{"formula": "Te-I", "expt.": "C44 = 31.2 GPa (trigonal, single crystal, constant electric field), Poisson's ratio = 0.33 (hexagonal), longitudinal speed of sound = 2610 m/s (hexagonal, 293 K), transverse speed of sound = 1.41 km/s (polycrystal, 98% dense, ultrasonic pulse-echo), Debye temperature = 153 K (low temperature limit)", "xc": "PBE+D3(BJ)", "second-order elastic constant C44 [GPa]": 47.71, "Poisson's ratio (Hill)": 0.230, "isotropic aggregate V_P [km/s]": 3.215, "isotropic aggregate V_S [km/s]": 1.904, "Debye temperature from elastic constants [K]": 197.6}
{"formula": "CaH2", "sg": "P42/mnm", "xc": "PET-MAD-S 1.6 (machine-learned potential)", "second-order elastic constant C44 [GPa]": 27.36, "Poisson's ratio (Hill)": 0.245}
{"formula": "ZrHfC2", "sg": "P4/mmm", "xc": "PET-OMat-S (machine-learned potential)", "second-order elastic constant C44 [GPa]": 148.6, "Poisson's ratio (Hill)": 0.215, "isotropic aggregate V_P [km/s]": 6.822, "isotropic aggregate V_S [km/s]": 4.111, "Debye temperature from elastic constants [K]": 578.7}
{"formula": "In5PAs4", "sg": "I-4", "xc": "SevenNet-0 (machine-learned potential)", "second-order elastic constant C44 [GPa]": 21.03, "Poisson's ratio (Hill)": 0.317, "calculated Vickers hardness (empirical relation) [GPa]": 2.774, "isotropic aggregate V_P [km/s]": 3.628, "isotropic aggregate V_S [km/s]": 1.878, "Debye temperature from elastic constants [K]": 204.1}
{"formula": "LiMg2Ga", "sg": "Fm-3m", "xc": "DFT (PBE)", "second-order elastic constant C44 [GPa]": 35.89, "Poisson's ratio (Hill)": 0.283, "isotropic aggregate V_P [km/s]": 4.913, "isotropic aggregate V_S [km/s]": 2.705, "Debye temperature from elastic constants [K]": 338.1}
{"formula": "Fe2Co3Pd3", "sg": "P-4m2", "xc": "EAM (force field)", "second-order elastic constant C44 [GPa]": 85.04}
{"formula": "fcc Ir", "expt.": "C44 = 256 GPa (single crystal, 300 K), Poisson's ratio = 0.26, longitudinal speed of sound = 5.38 km/s (298 K), transverse speed of sound = 3050 m/s (fcc), Debye temperature = 425 K (fcc, 0 K)", "xc": "DFT-LDA", "second-order elastic constant C44 [GPa]": 294.6, "Poisson's ratio (Hill)": 0.242, "isotropic aggregate V_P [km/s]": 5.675, "isotropic aggregate V_S [km/s]": 3.311, "Debye temperature from elastic constants [K]": 455.1}
{"formula": "Ga2TeSe", "sg": "P-6m2", "xc": "PET-OMAD-S+D3(BJ) (machine-learned potential)", "second-order elastic constant C44 [GPa]": 13.30, "Poisson's ratio (Hill)": 0.261}
{"formula": "NaMgBi", "sg": "P4/nmm", "xc": "AM05", "second-order elastic constant C44 [GPa]": 9.17, "Poisson's ratio (Hill)": 0.268, "isotropic aggregate V_P [km/s]": 2.907, "isotropic aggregate V_S [km/s]": 1.635, "Debye temperature from elastic constants [K]": 176.4}
{"formula": "ScNb3Al12", "sg": "P4mm", "xc": "MACE-MPA-0 (machine-learned potential)", "second-order elastic constant C44 [GPa]": 82.15}
{"formula": "Ge3C", "sg": "P-4m2", "xc": "DFT-LDA", "second-order elastic constant C44 [GPa]": 84.78, "Poisson's ratio (Hill)": 0.226, "calculated Vickers hardness (empirical relation) [GPa]": 10.27, "isotropic aggregate V_P [km/s]": 5.810, "isotropic aggregate V_S [km/s]": 3.457, "Debye temperature from elastic constants [K]": 445.2}
{"formula": "Ca2TiMnO6", "sg": "P4/mmm", "xc": "MACE-MPA-0 (machine-learned potential)", "remark": "not the ground state", "second-order elastic constant C44 [GPa]": 88.64}
{"formula": "simple cubic Ge", "xc": "WC", "second-order elastic constant C44 [GPa]": 9.32}
{"formula": "MoSnS3Se", "sg": "P3m1", "xc": "rVV10", "second-order elastic constant C44 [GPa]": 10.65}
{"formula": "LiIrIn2", "sg": "Fm-3m", "xc": "DFT (PBE)", "second-order elastic constant C44 [GPa]": 68.15, "Poisson's ratio (Hill)": 0.332, "isotropic aggregate V_P [km/s]": 3.906, "isotropic aggregate V_S [km/s]": 1.958, "Debye temperature from elastic constants [K]": 252.5}
{"formula": "half-Heusler LiZnAs", "sg": "F-43m", "xc": "revPBE", "second-order elastic constant C44 [GPa]": 41.28, "Poisson's ratio (Hill)": 0.200, "isotropic aggregate V_P [km/s]": 4.781, "isotropic aggregate V_S [km/s]": 2.927, "Debye temperature from elastic constants [K]": 365.3}
{"formula": "YAgOTe", "sg": "P3m1", "xc": "MACE-MPA-0 (machine-learned potential)", "remark": "doubtful: it relaxed to a cell whose proportions differ from the given one's by over 8%", "second-order elastic constant C44 [GPa]": 8.37, "Poisson's ratio (Hill)": 0.415, "isotropic aggregate V_P [km/s]": 3.402, "isotropic aggregate V_S [km/s]": 1.299, "Debye temperature from elastic constants [K]": 153.2}
{"formula": "Mn2RhPd", "sg": "P4/mmm", "xc": "PET-OMat-S (machine-learned potential)", "remark": "not the ground state", "second-order elastic constant C44 [GPa]": 85.42, "Poisson's ratio (Hill)": 0.279, "isotropic aggregate V_P [km/s]": 4.874, "isotropic aggregate V_S [km/s]": 2.699, "Debye temperature from elastic constants [K]": 365.6}
{"formula": "CaAl2HfO6", "sg": "P4/mmm", "xc": "MACE-MPA-0 (machine-learned potential)", "second-order elastic constant C44 [GPa]": 121.4, "Poisson's ratio (Hill)": 0.244, "isotropic aggregate V_P [km/s]": 7.514, "isotropic aggregate V_S [km/s]": 4.372, "Debye temperature from elastic constants [K]": 670.7}
{"formula": "TaRuCu2", "sg": "P4/mmm", "xc": "PET-OMat-S (machine-learned potential)", "second-order elastic constant C44 [GPa]": 102.0, "Poisson's ratio (Hill)": 0.347, "isotropic aggregate V_P [km/s]": 4.894, "isotropic aggregate V_S [km/s]": 2.367, "Debye temperature from elastic constants [K]": 329.5}
{"formula": "YPtBi", "sg": "P42/mmc", "expt.": "YPtBi (F-43m): Debye temperature = 222 K (single crystal, calorimetric, relaxation calorimetry)", "xc": "SevenNet-0 (machine-learned potential)", "second-order elastic constant C44 [GPa]": 17.76, "Poisson's ratio (Hill)": 0.393, "isotropic aggregate V_P [km/s]": 3.406, "isotropic aggregate V_S [km/s]": 1.432, "Debye temperature from elastic constants [K]": 162.4}
{"formula": "AuPS4", "sg": "I-4", "xc": "r2SCAN meta-GGA", "second-order elastic constant C44 [GPa]": 21.42, "Poisson's ratio (Hill)": 0.287, "isotropic aggregate V_P [km/s]": 3.195, "isotropic aggregate V_S [km/s]": 1.746, "Debye temperature from elastic constants [K]": 204.0}
{"formula": "CdZnS2", "sg": "P-4m2", "case": "on the lattice of CdZnSe2", "xc": "PET-OMAD-S (machine-learned potential)", "second-order elastic constant C44 [GPa]": 31.63, "Poisson's ratio (Hill)": 0.206, "isotropic aggregate V_P [km/s]": 4.122, "isotropic aggregate V_S [km/s]": 2.507, "Debye temperature from elastic constants [K]": 281.6}
{"formula": "Fe6PtNi", "sg": "P4/mmm", "xc": "EAM (force field)", "remark": "doubtful: it relaxed to a cell whose proportions differ from the given one's by over 8%", "second-order elastic constant C44 [GPa]": 124.1, "Poisson's ratio (Hill)": 0.319, "isotropic aggregate V_P [km/s]": 5.309, "isotropic aggregate V_S [km/s]": 2.737, "Debye temperature from elastic constants [K]": 403.9}
{"formula": "wurtzite HgTe", "sg": "P63mc", "expt.": "HgTe (F-43m): Poisson's ratio = 0.344 (isotropic average of measured elastic constants), longitudinal speed of sound = 2.76 km/s (298 K), Debye temperature = 141.5 K", "xc": "PET-MAD-S 1.6+D3(BJ) (machine-learned potential)", "second-order elastic constant C44 [GPa]": 10.36, "Poisson's ratio (Hill)": 0.359, "isotropic aggregate V_P [km/s]": 2.760, "isotropic aggregate V_S [km/s]": 1.295, "Debye temperature from elastic constants [K]": 132.8}
{"formula": "IrVO3", "sg": "R3c", "xc": "SevenNet-0 (machine-learned potential)", "remark": "not the ground state", "second-order elastic constant C44 [GPa]": 62.77, "Poisson's ratio (Hill)": 0.402, "isotropic aggregate V_P [km/s]": 5.501, "isotropic aggregate V_S [km/s]": 2.230, "Debye temperature from elastic constants [K]": 340.4}
{"formula": "CdZnTe2", "sg": "R3m", "xc": "PET-OMat-S (machine-learned potential)", "second-order elastic constant C44 [GPa]": 14.65, "Poisson's ratio (Hill)": 0.310, "isotropic aggregate V_P [km/s]": 3.283, "isotropic aggregate V_S [km/s]": 1.722, "Debye temperature from elastic constants [K]": 179.0}
{"formula": "Y2Sc4InN7", "sg": "I4mm", "xc": "MACE-MPA-0+D3(BJ) (machine-learned potential)", "second-order elastic constant C44 [GPa]": 139.7, "Poisson's ratio (Hill)": 0.201, "isotropic aggregate V_P [km/s]": 8.231, "isotropic aggregate V_S [km/s]": 5.034, "Debye temperature from elastic constants [K]": 713.7}
{"formula": "CoAuZn2", "sg": "P4/mmm", "xc": "PET-OMat-S (machine-learned potential)", "second-order elastic constant C44 [GPa]": 68.05, "Poisson's ratio (Hill)": 0.362}
{"formula": "InSc2N3", "sg": "I4/mmm", "xc": "PET-MAD-S 1.6 (machine-learned potential)", "second-order elastic constant C44 [GPa]": 141.1, "Poisson's ratio (Hill)": 0.218, "isotropic aggregate V_P [km/s]": 7.917, "isotropic aggregate V_S [km/s]": 4.755, "Debye temperature from elastic constants [K]": 688.6}
{"formula": "TiNbCo3Al3", "sg": "P-4m2", "xc": "PET-OMat-S (machine-learned potential)", "second-order elastic constant C44 [GPa]": 79.07, "Poisson's ratio (Hill)": 0.332}
{"formula": "TaVC2", "sg": "P4/mmm", "xc": "SevenNet-0 (machine-learned potential)", "second-order elastic constant C44 [GPa]": 73.76, "Poisson's ratio (Hill)": 0.354, "isotropic aggregate V_P [km/s]": 6.726, "isotropic aggregate V_S [km/s]": 3.195, "Debye temperature from elastic constants [K]": 492.9}